Computed values

Within GGA-PBEsol, Ag8In3Au in R3m (remark: doubtful: the k-mesh, or the interpolation on it, may be too coarse) is found to have a density of states within about 0.4 eV of the Fermi level of 0.360 states/eV per atom.

Ru5NiSi6 in C2/m (-2% uniaxial deformation along [010]) was studied in SevenNet-l3i5 (machine-learned potential), where its volume equals 12.6 Å³/atom.

Within GGA-PBEsol, CrAs2 (chromium diarsenide) in P-6m2 is found to have a shear modulus (Hill average) of 53.16 GPa, a Young's modulus (Hill average) of 137.5 GPa, an elastic constant C11 of 146.4 GPa, an elastic constant C12 of 76.93 GPa, an elastic constant C13 of 68.75 GPa and an elastic constant C33 of 326.4 GPa.

BiSe2 (bismuth diselenide) in C2/m (biaxially strained by +1.5% in the (001) plane, cell otherwise fixed) was studied in GFN1-xTB (tight binding), where its energy relative to the unstrained cell equals 6.107 meV/atom and its mean in-plane stress, positive in tension equals 2.629 GPa.

Within DFT-LDA, CoAu3In4 in P-3m1 is found to have a density of states within about 0.2 eV of the Fermi level of 0.513 states/eV per atom.

Within r2SCAN+rVV10, CrPd2O6 in C2/m (spins alternating (001) planes) is found to have a density of 5.977 g/cm³ and a mean distance to the nearest neighbour of 1.965 Å.

YPt2Ni in P4/mmm was studied in BEEF-vdW, where its net magnetic moment equals 0.10 μB/atom.

Within BEEF-vdW, HfPd2Cu in P4/mmm is found to have a density of states within about 0.2 eV of the Fermi level of 0.336 states/eV per atom, a mean Fermi velocity of 6.118 10⁵ m/s and an energy relative to the I4/mmm structure of 58.39 meV/atom.

Within mBEEF, CaSnS2 in Imma (remark: doubtful: it includes the strain energy of another functional's geometry) is found to have a formation energy of -1.34 eV/atom.

Within SG4, HfZr2Se6 in P-31c is found to have a hole mass (harmonic mean over directions) of 0.238 m_e.

Within LDA (VWN), MnCrIr2 in P2/m is found to have a density of states within about 0.2 eV of the Fermi level of 0.823 states/eV per atom.

Within HSE, Ba3Mg2Cu2As4 in P-3m1 (+2% uniaxial deformation along [11-20]) is found to have a volume of 26.3 Å³/atom.

LaGa2 in P6/mmm (-1% uniaxial strain along [1-100]) was studied in HISS (remark: without LO-TO splitting), where its highest zone-center phonon frequency equals 262 cm-1.

GdSc2ZnN in P4/mmm was studied in GGA-PBEsol, where its volume equals 18.2 Å³/atom.

NbW2Mo4 in C2/m (at 12 GPa) was studied in SOGGA, where its volume equals 15.0 Å³/atom.

Ti3Pd3Si2Ge in P-6 was studied in r²SCAN, where its volume equals 15.0 Å³/atom.

Within r²SCAN, Sc3RuIr2Al3 in P-62m is found to have a lattice constant a of 7.330 Å, a lattice constant c of 3.233 Å, a density of 7.743 g/cm³, a mean distance to the nearest neighbour of 2.664 Å, a shortest distance from Sc to its first shell of neighbours of 2.777 Å and a longest distance from Sc to its first shell of neighbours of 3.233 Å.

UCuBi2 in P4/nmm was studied in SevenNet-0 (machine-learned potential) (remark: not the ground state), where its elastic constant C44 equals 16.34 GPa, its Poisson's ratio (Hill average) equals 0.401, its longitudinal speed of sound in a polycrystal equals 2.637 km/s, its transverse speed of sound in a polycrystal equals 1.071 km/s and its elastic Debye temperature equals 124.8 K.

MgBeSnPbP4 in Ama2 was studied in SG4, where its formation energy equals -0.06 eV/atom.

C14H24N2NiO15P4 in C2/c was studied in optB86b-vdW+U, where its largest spin moment on one atom equals 1.794 μB.

Within PET-OMat-S+D3(BJ) (machine-learned potential), Mg2SnHgSe4 in C2/m (remark: without LO-TO splitting) is found to have a highest zone-center phonon frequency of 237 cm-1.

Within vdW-DF-C09, NiCo2Ge2 in P4/mbm (at 10 GPa) is found to have a calculated band gap of 0.00 eV.

V3Zn in Pm-3m (on the lattice of V3Ag) was studied in WC, where its density of states within about 0.2 eV of the Fermi level equals 1.423 states/eV per atom, its mean Fermi velocity equals 2.334 10⁵ m/s, its spin polarisation near the Fermi level equals -6.41 % and its largest spin moment on one atom equals 0.305 μB.

Within B3PW91, Ne in P63/mmc (at 8 GPa) is found to have a calculated smallest direct gap of 16.30 eV. In experiments on Ne (Fm-3m) at ambient pressure, the optical gap is 17.36 eV (n=1 exciton in VUV absorption).

hexagonal C40 titanium disilicide (-1% biaxial strain parallel to (10-10)) was studied in r²SCAN, where its lattice constant c equals 6.497 Å, its density equals 4.191 g/cm³, its mean distance to the nearest neighbour equals 2.543 Å, its shortest distance from Si to its first shell of neighbours equals 2.532 Å, its longest distance from Si to its first shell of neighbours equals 2.772 Å and its strain normal to the (10-10) plane equals 0.290 %. In the lab, TiSi2 (P6422) shows a = 4.71, c = 6.53 Å (film, convergent-beam electron diffraction with pattern matching). In the lab, unstrained TiSi2 (C54, Fddd) shows a density of 4.04 g/cm³.

Within HSEsol, Sc8AsP5S2 in Immm is found to have a volume of 18.1 Å³/atom.

CB4Cl6O in R3m (at 1.5 GPa) was studied in optB88-vdW (remark: without LO-TO splitting), where its highest zone-center phonon frequency equals 2086 cm-1.

Within BLYP, Ca2Ir4InGe3 in P-4m2 (-3.6% uniaxial strain along [001]) is found to have a density of states within about 0.2 eV of the Fermi level of 0.454 states/eV per atom.

Ge2Te5 in C2/m was studied in HSE, where its volume equals 32.9 Å³/atom.

beta-beryllium oxide (+1% biaxial strain parallel to (100)) was studied in r²SCAN, where its calculated band gap equals 7.92 eV. Experimentally, unstrained BeO (P63mc) has a band gap of 10.5 eV.

Within vdW-DF3-opt1, CsRbCa2Bi2 in P4mm (remark: doubtful) is found to have a hole mass (harmonic mean over directions) of 2.553 m_e.

Within r²SCAN, CuAl2NSe2 in I-4m2 is found to have a formation energy of -0.82 eV/atom.